HSE06 run on L12 NbRu3 finished: electronic density of states near the Fermi level (within about 0.2 eV) = 0.871 states/eV per atom, average vF = 6.099 10⁵ m/s
PET-OMAD-S (machine-learned potential) run on Ba3STe2 [P-3m1] finished: elastic constant C44 = 27.54 GPa, VRH Poisson's ratio = 0.267, vL (polycrystal) = 3.414 km/s, S-wave velocity of the polycrystalline material = 1.925 km/s, elastic Debye temperature θD = 189.2 K
PBEsol run on BCRh6Y2 [Fm-3m] finished: volume = 14 Å³ per atom
PET-OMat-S (machine-learned potential) run on Hg5S7Zn2 [I-4m2] finished: volume = 25 Å³ per atom
r2SCAN run on Fe [Fm-3m] (remark: doubtful) finished: volume = 10 Å³ per atom; vs observed: volume 11.58 Å³/atom (diffraction)
PET-OMat-S (machine-learned potential) run on Nb2RuTi2 [R-3m] finished: Hill shear modulus = 45.99 GPa, Young's modulus E in the Hill approximation = 125.7 GPa, elastic constant C11 = 209.4 GPa, elastic constant C12 = 121.3 GPa, elastic constant C13 = 134.5 GPa, elastic constant C33 = 218.1 GPa
PBEsol run on PdAuIn2 [P4/mmm], at 10 GPa finished: theoretical Eg = 0.0 eV
PET-OMat-S (machine-learned potential) run on Al3CuNi2 [Cmmm] (remark: without LO-TO splitting) finished: highest phonon wavenumber at q = 0 (without LO–TO splitting) = 330 cm⁻¹
PBEsol run on Cu2GeS3 [Imm2], on the lattice of Cu2GeSe3 finished: theoretical Eg = 0.0 eV; vs observed: unstrained Cu2GeS3 (Cc): band gap 1.59 eV (exciton photoluminescence)
r2SCAN run on GaHfRhRu [F-43m], +4.5% biaxial strain in the (001) plane finished: volume = 16 Å³ per atom
PBEsol run on Mg6S5Te [Cm] finished: formation energy = -1.3 eV/atom
PBEsol+D3 run on GeKSb [P63mc] finished: hole effective mass (harmonic mean over directions) = 0.238 m0
HSE06+D3(BJ) run on PtSSnTe3 [P3m1] finished: volume = 24 Å³ per atom
MACE-MPA-0 (machine-learned potential) run on C2CaRh2 [Fddd] (remark: without LO-TO splitting) finished: highest phonon wavenumber at q = 0 (without LO–TO splitting) = 614 cm⁻¹
SevenNet-0 (machine-learned potential) run on NiCuIn4 [P4/mmm] (remark: without LO-TO splitting) finished: highest phonon wavenumber at q = 0 (without LO–TO splitting) = 172 cm⁻¹
LDA run on Al2Mg5Ti [C222] finished: volume = 19 Å³ per atom